According to r²SCAN, NaBrF₂ [#194] has a formation energy of -1.83 eV per atom.
At the B1WC level, KBa₂InBr₆ [#146] shows an average volume per atom of 41.3 Å3/atom.
At the r²SCAN+SOC level, Pd₅Pb [#155] shows an average volume per atom of 16.1 Å3/atom.
As measured, BaSnO3 (cubic perovskite, Pm-3m) has a band gap of 3.17 eV (single crystal, 5 K, optical absorption). At the r²SCAN level, BaSnO3 [R-3] shows a computed energy band gap of 3.48 eV.